{"formula": "rock salt CaSe", "sg": "Fm-3m, No. 225", "xc": "SCAN", "volume [Å³/atom]": 26.0}
{"formula": "ordered SnSe1.5S0.5", "case": "aluminum incorporated on the tin sublattice (Al_Sn) (next to 6 Se) in a sheet, 1 of 12 replaced", "xc": "PET-OMat-S (machine-learned potential)", "substitution energy [eV]": -0.74}
{"formula": "SnSi5", "sg": "P31m, No. 157", "case": "neutral silicon on the tin site (Si_Sn), 36-site supercell, μ_Si at the Si-rich limit", "xc": "DFT (LDA)", "remark": "doubtful: it includes the strain energy of another functional's geometry", "formation energy [eV]": 0.47}
{"formula": "rock-salt NaBr", "sg": "Fm-3m", "case": "(110) surface, 6.3 Å film", "expt.": "NaBr (Fm-3m): electron affinity = 0.4 eV (experimental parameter quoted from the review by Poole et al.)", "xc": "hybrid DFT (HSE06)", "electron affinity [eV]": 2.03}
{"formula": "PtNiSi2", "sg": "Pmc21, No. 26", "xc": "DFT (PBEsol)", "formation energy [eV/atom]": -0.65}
{"formula": "4H-SnS2", "sg": "P63mc", "case": "sheet, 1 layer", "expt.": "bulk SnS2 (4-layer polytype, P63mc): band gap = 2.22 eV (optical absorption)", "xc": "PBE0@PBE", "computed band gap [eV]": 3.10}
{"formula": "ordered RbBr0.5I0.5", "sg": "P4/mmm, No. 123", "case": "sulfur incorporated on the iodine sublattice (S_I), 1 of 8 replaced", "xc": "DFT (PBE)", "net spin moment of the cell [μB]": 0.996, "largest spin moment on one atom [μB]": 0.488}
{"formula": "ordered BiSeI0.5Br0.5", "sg": "Pmn21, No. 31", "xc": "hybrid DFT (HSE06)", "remark": "doubtful: it includes the strain energy of another functional's geometry", "energy of mixing from BiSeI and BiSeBr in the Pnma structure [meV/atom]": 2.481}
{"formula": "Cd3HgSeTe3", "sg": "Cm", "xc": "PET-OMat-S+D3(BJ) (machine-learned potential)", "volume [Å³/atom]": 33.3}
{"formula": "ordered Sn0.5Ge0.5Se0.5Te0.5", "sg": "R3m, No. 160", "case": "antimony incorporated on the tellurium sublattice (Sb_Te), 1 of 7 replaced", "xc": "DFT (PBEsol)", "lattice constant a [Å]": 4.165, "lattice constant c [Å]": 20.66, "mean distance from the doped site to its 3 nearest neighbours [Å]": 2.789, "change in volume per atom [%]": -1.315}
{"formula": "ScInGaAlS6", "sg": "R3, No. 146", "xc": "MACE-MPA-0 (machine-learned potential)", "shear modulus (Hill average) [GPa]": 27.86, "Young's modulus (Hill average) [GPa]": 75.26, "elastic constant C11 [GPa]": 131.1, "elastic constant C12 [GPa]": 72.12, "elastic constant C13 [GPa]": 54.11, "elastic constant C33 [GPa]": 134.0}
{"formula": "cubic ZnS (110) surface", "case": "15.2 Å thick film", "xc": "r2SCAN+D3(BJ)", "remark": "doubtful: it includes the strain energy of another functional's geometry", "surface energy [J/m2]": 0.71}